How well do first-principles methods describe CsZn4(BO3)(PO4)2 (P21/m)?

### Volume
| source | value | notes |
|---|---|---|
| r²SCAN | 14.7 Å³/atom | calculated |
| measured | 14.74 Å³/atom | 296 K, diffraction |